{"compound": "C4NbZr3", "space_group": "R-3m", "system": "nitrogen on the carbon site (N_C) (next to 6 Zr), on 1 of 16 sublattice sites", "method": "r2SCAN", "unit-cell edge length a [Å]": 3.283, "cell parameter along the c axis [Å]": 32.19, "average distance from the impurity site to the 6 nearest atoms [Å]": 2.342, "relative change in volume per atom [%]": -0.462}
{"compound": "PtCu2Al6", "space_group": "P-3m1", "system": "Si substituting for Al (next to 1 Cu and 3 Pt), 4.17% Si", "method": "PBEsol", "unit-cell edge length a [Å]": 4.078, "cell parameter along the c axis [Å]": 10.06, "average distance from the impurity site to the 4 nearest atoms [Å]": 2.457, "relative change in volume per atom [%]": -0.509}
{"compound": "alpha-titanium tribromide", "method": "PBE+D3(BJ)", "unit-cell edge length a [Å]": 6.295, "cell parameter along the c axis [Å]": 18.52, "crystal density [g/cc]": 4.507, "average nearest-neighbor distance ⟨dNN⟩ [Å]": 2.570, "average interlayer spacing [Å]": 6.174, "observed": "a = 6.47 Å (BiI3 type), density = 4.24 g/cm³ (rhombohedral, X-ray diffraction)"}
{"compound": "Ga2AlSb3", "space_group": "P3m1", "system": "Zn substituting for Ga (site 1 of 2), 12.5% Zn", "method": "PBE", "unit-cell edge length a [Å]": 4.385, "cell parameter along the c axis [Å]": 10.78, "average distance from the impurity site to the 4 nearest atoms [Å]": 2.655, "relative change in volume per atom [%]": -0.558}
{"compound": "AgAl", "space_group": "R-3m", "system": "copper on the silver site (Cu_Ag), on 1 of 16 sublattice sites", "method": "PBEsol", "unit-cell edge length a [Å]": 2.909, "cell parameter along the c axis [Å]": 13.11, "average distance from the impurity site to the 12 nearest atoms [Å]": 2.786, "relative change in volume per atom [%]": -1.037}
{"compound": "GaAl5N6", "space_group": "P3m1", "system": "Sc substituting for Al (site 3 of 5), 1 in 20", "method": "PBEsol", "unit-cell edge length a [Å]": 3.141, "cell parameter along the c axis [Å]": 15.11, "average distance from the impurity site to the 4 nearest atoms [Å]": 2.031, "relative change in volume per atom [%]": 1.381}
{"compound": "Ba2ZrSnO6", "space_group": "Fm-3m", "method": "PBE", "unit-cell edge length a [Å]": 8.417}
{"compound": "Ca3Cu2O6Zn", "space_group": "P2/m", "method": "PBE", "unit-cell edge length a [Å]": 5.040, "b [Å]": 3.925, "cell parameter along the c axis [Å]": 7.489}
{"compound": "tungsten diarsenide", "space_group": "C2/m", "method": "PBE", "unit-cell edge length a [Å]": 9.166, "b [Å]": 3.350, "cell parameter along the c axis [Å]": 7.742, "crystal density [g/cc]": 10.68, "average nearest-neighbor distance ⟨dNN⟩ [Å]": 2.568, "angle between the a and c axes of the conventional cell [°]": 119.2, "observed": "a = 9.085, b = 3.318, c = 7.69 Å (powder, X-ray diffraction, on the paper's own axes)"}
{"compound": "InGa3Sb4", "space_group": "P-43m", "system": "Ge substituting for In, 1 in 4", "method": "r2SCAN", "unit-cell edge length a [Å]": 6.236, "average distance from the impurity site to the 4 nearest atoms [Å]": 2.707, "relative change in volume per atom [%]": -0.336}
{"compound": "ordered Cd0.5Zn0.5Se0.5Te0.5", "space_group": "P1", "method": "r2SCAN", "unit-cell edge length a [Å]": 4.318, "b [Å]": 7.497, "cell parameter along the c axis [Å]": 11.49}
{"compound": "CoCuNi", "space_group": "P3m1", "method": "PBE", "unit-cell edge length a [Å]": 2.503, "cell parameter along the c axis [Å]": 6.211, "crystal density [g/cc]": 8.925, "average nearest-neighbor distance ⟨dNN⟩ [Å]": 2.473, "minimum nearest-neighbour distance [Å]": 2.458}